According to r2SCAN, ordered W₀.₅Mo₀.₅Se₂ (No. 164) has a calculated max. energy gap near EF of 0.974 eV and a calculated E_gap (HOMO-LUMO) of 0.974 eV. When W0.5Mo0.5Se2 (monolayer, P63/mmc) is measured, the optical gap is 1.65 eV (monolayer, 12 K, photoluminescence).
According to PBEsol, a (100)-oriented In₃P₂Sb surface (No. 119) (4.4 Å thick film) has a CBM depth below vacuum of 3.79 eV.
According to LDA, S substituting for N (site 1 of 2) in Ga2NP (P3m1) (1 in 8) (remark: doubtful: it includes the strain energy of another functional's geometry) has an energy of substitution of -0.38 eV.
According to r2SCAN+rVV10, a 2D sheet of PbSn₃O₄ (No. 38) (2 ML) (remark: doubtful) has an ionisation energy of 5.26 eV.
According to PBE+D3(BJ), a (112̄0)-oriented LiBSe₂ surface (No. 156) (3.5 Å thick film) (remark: doubtful: it includes the strain energy of another functional's geometry) has a surface energy per unit area of 0.03 J m⁻².
At the PET-OMAD-S (machine-learned potential) level, the (010) surface of beta-Ga2Se3 (Cc) (11.7 Å film) shows a surface energy per unit area of 0.36 J m⁻².
At the PBEsol level, Cu substituting for Ge in Co3NiGeSi3 (R3) (1 in 4) shows an energy of substitution of -0.06 eV.
At the rev-vdW-DF2 level, a (001)-oriented tetragonal lead tungstate surface (11.9 Å thick film) shows a CBM depth below vacuum of 4.29 eV.
At the PBEsol level, Sc₂AlInN₄ (No. 25) shows an average electron effective mass of 0.52 mₑ.
According to r2SCAN, the (001) surface of α-cristobalite SiO2 (P41212) (8.9 Å film) has an ionisation energy of 8.45 eV. Measurements on SiO2 (amorphous) find an ionisation energy of 9.4 eV.
According to SevenNet-0+D3(BJ) (machine-learned potential), alpha-gallium phosphate has a formation energy from the elements of -2.19 eV/atom. Experiment gives GaPO4 (P3121) a formation enthalpy of -1413 kJ/mol (trigonal).
At the r2SCAN+rVV10 level, a (110)-oriented ordered Sc₀.₅In₀.₅N surface (No. 123) (9.1 Å thick film) shows a CBM depth below vacuum of 3.52 eV.
According to PBE, a (001)-oriented Na₂LiNi₃O₆ surface (No. 2) (6.2 Å thick film) has an ionisation energy of 3.17 eV.
According to PET-OMat-S (machine-learned potential), the (110) face of β-brass (CuZn) (12.4 Å thick film) has a surface energy per unit area of 1.12 J m⁻².
According to PBE, ceria (CeO2) (Fm-3m) has a calculated max. energy gap near EF of 1.860 eV and a calculated E_gap (HOMO-LUMO) of 1.860 eV. Measurements on it find a band gap of 3.2 eV (fluorite, single crystal, UV-visible absorption).
According to PBE, Rb5Ca2As3 (I4/mmm) (remark: doubtful) has a c44 of 8.89 GPa, a Poisson's ratio from the Hill-averaged bulk and shear moduli of 0.246, a vL (polycrystal) of 3.148 km/s, a S-wave velocity of the polycrystalline material of 1.828 km/s and a Debye temperature ΘD from the average sound velocity of 180.5 K.